1. ScAlN2 [R-3m]: GGA-PBE (remark: without LO-TO splitting) highest zone-center phonon frequency 668 cm⁻¹
2. ordered In0.5Ga0.5S [P-6m2]: vdW-DF-cx (remark: without LO-TO splitting) highest zone-center phonon frequency 341 cm⁻¹
3. RuBC [P-6m2]: MACE-MPA-0 (machine-learned potential) (remark: doubtful: it relaxed to a cell whose proportions differ from the given one's by over 8%; without LO-TO splitting) highest zone-center phonon frequency 678 cm⁻¹
4. antifluorite potassium selenide: LDA (remark: without LO-TO splitting) highest zone-center phonon frequency 133 cm⁻¹
5. half-Heusler titanium nickel tin: SCAN (remark: without LO-TO splitting) highest zone-center phonon frequency 264 cm⁻¹ [experimental value: highest zone-centre phonon 255 cm⁻¹ (Raman spectroscopy)]
6. EuGe2-type barium disilicide, under biaxial strain of -3% in the (0001) plane: revPBE (remark: without LO-TO splitting) highest zone-center phonon frequency 427 cm⁻¹ [experimental value: BaSi2 (orthorhombic, Pnma): highest zone-centre phonon 486 cm⁻¹ (film, Raman microscopy)]
7. ZrSiN2O [P21]: GGA-PBE (remark: without LO-TO splitting) highest zone-center phonon frequency 931 cm⁻¹
8. ordered In0.5Ga0.5TlSe2 [P2/m]: PET-OMat-S (machine-learned potential) (remark: without LO-TO splitting) highest zone-center phonon frequency 180 cm⁻¹